{"formula": "TlSbO2", "sg": "C2/c", "xc": "r²SCAN", "magnetic moment per atom [μB/atom]": 0.00}
{"formula": "rutile GeO2", "sg": "P42/mnm", "xc": "first-order quasi-harmonic phonons in HSE06 (with r2SCAN's k-mesh correction)", "V(300 K) from first-order QHA with HSE06 [Å³ per atom]": 9.36, "absolute ratio of negative- to positive-Grüneisen mode contributions to thermal expansion at room temperature (HSE06) [%]": 1, "experiment": "volume = 9.26 Å³/atom (diffraction)"}
{"formula": "ordered IrSb2.5As0.5", "sg": "C2/m", "xc": "r²SCAN", "B_0 [GPa]": 112}
{"formula": "SnMoO4", "sg": "I41/a", "xc": "r²SCAN", "ΔH_f [eV/atom]": -1.84}
{"formula": "ordered ZnSb0.5As0.5", "sg": "Pca21", "xc": "HSE06", "calculated direct band gap [eV]": 0.84}
{"formula": "Tl2TiO3", "sg": "C2/c", "xc": "r2SCAN+U", "magnetic moment per atom [μB/atom]": 0.00}
{"formula": "K3Co4As4", "sg": "I-43m", "xc": "r²SCAN", "magnetic moment per atom [μB/atom]": 0.00}
{"formula": "Cu2AuVSe4", "sg": "P-42m", "case": "temperature: 600, bands: hse06, carriers: holes, doping: 19", "xc": "perturbation theory (r2SCAN)", "high-frequency dielectric constant ε_∞ used in the AMSET calculation": 8.1}
{"formula": "BeSiSb2", "sg": "I-42d", "case": "carriers: holes", "xc": "full matrix elements in PBEsol, on HSE06's bands", "μ_h from full matrix elements [cm² V⁻¹ s⁻¹]": 1600}
{"formula": "Sr2Ti5O12", "sg": "Amm2", "xc": "HSE06", "calculated band-gap energy [eV]": 3.25}
{"formula": "Zn2InOF5", "sg": "Cmmm", "xc": "r2SCAN+rVV10", "electron DOS mass [m_e]": 0.39, "valence-band DOS effective mass [m_e]": 4.32, "smallest vertical gap to the next band up among states near the conduction band edge [eV]": 2.24, "m*_e along the lightest axis [m_e]": 0.38, "maximum directional electron effective mass [m_e]": 0.42, "energy separation between the CBM and the opposite-spin conduction band edge [eV]": 0.00}
{"formula": "BeAl2SiN4", "sg": "I-4", "case": "temperature: 300, grain: 20", "xc": "r²SCAN", "κ_L along c at room temperature (r2SCAN-BTE) [W/mK]": 123.21}